monoclinic Cd(OH)₂·3H₂O (C2) by r2SCAN+rVV10 → cell volume per atom 8.2 Å³/atom
epsilon-thulium sesquisulfide by r²SCAN → cell volume per atom 24.1 Å³/atom; vs measured: volume 24.11 Å³/atom (diffraction)
orthorhombic Rb₂RuTaO₆ (Imma) by r2SCAN+rVV10 → calculated minimum direct band gap 1.03 eV
rhombohedral Ba₄CeMn₃O₁₂ (R-3m) by r2SCAN+U → D_calc 6.19 g/cc, formation energy with respect to competing phases -9 meV/atom